Simulation summary

r2SCAN+rVV10 predicts that Bi2S2ICl [Pmm2] has an enthalpy of formation of -0.61 eV per atom.

DFT-r2SCAN gives Mg2AuAs [Amm2] an enthalpy of formation of -0.53 eV per atom.

DFT-r2SCAN gives Pb2MgNpO8 [Cmmm] an enthalpy of formation of -1.97 eV per atom.

DFT-r2SCAN gives CeRhGe [Pnma] an enthalpy of formation of -0.95 eV per atom.

DFT-r2SCAN predicts that NpZn3As3 [R-3] has an enthalpy of formation of -0.60 eV per atom.

DFT-r2SCAN gives LaMg11Ag [C2/m] an enthalpy of formation of -0.11 eV per atom.

DFT-r2SCAN predicts that RhPd2AgIn4 [R-3m] has an enthalpy of formation of -0.39 eV per atom.

DFT-r2SCAN gives YPd8In2 [C2/m] an enthalpy of formation of -0.59 eV per atom.

DFT-r2SCAN gives Sc4CuGaAl2 [R-3m] an enthalpy of formation of -0.45 eV per atom.

As measured, Y5Sb3 (P63/mcm) has a formation enthalpy of -888.4 kJ/mol (powder, high-temperature direct synthesis calorimetry). r2SCAN+rVV10 gives Y5Sb3 [P6_3/mcm] an enthalpy of formation of -1.12 eV per atom.

DFT-r2SCAN gives Mg3Rh2Si3 [Pnma] an enthalpy of formation of -0.51 eV per atom.

DFT-r2SCAN predicts that BaBiAsO6 [P312] has an enthalpy of formation of -1.68 eV per atom.

DFT-r2SCAN gives CePdSn [P-62m] an enthalpy of formation of -0.93 eV per atom.

DFT-r2SCAN predicts that Li6FeN4 [P4_2/nmc] has an enthalpy of formation of -0.51 eV per atom.

r2SCAN+U gives GdFeGeO5 [Pbam] an enthalpy of formation of -2.50 eV per atom.

r2SCAN+rVV10 gives C16H22CuN4O10 [P-1] an enthalpy of formation of -0.51 eV per atom.

DFT-r2SCAN predicts that ScTa2Ru5B2 [Cmmm] has an enthalpy of formation of -0.64 eV per atom.

DFT-r2SCAN gives Y2AgGa9 [P4/mmm] an enthalpy of formation of -0.30 eV per atom.

DFT-r2SCAN gives YRhAg2 [P4/mmm] an enthalpy of formation of -0.39 eV per atom.

DFT-r2SCAN gives Ca2Ni2In [C2/c] an enthalpy of formation of -0.28 eV per atom.

r2SCAN+rVV10 predicts that FrZnCmSe3 [Cmcm] has an enthalpy of formation of -1.57 eV per atom.

DFT-r2SCAN predicts that BaSr2Zn3 [P4/mmm] has an enthalpy of formation of -0.16 eV per atom.

DFT-r2SCAN gives OsSbAs [Pmn2_1] an enthalpy of formation of -0.15 eV per atom.

r2SCAN+rVV10 predicts that K5Pb2S5 [C2/m] has an enthalpy of formation of -1.04 eV per atom.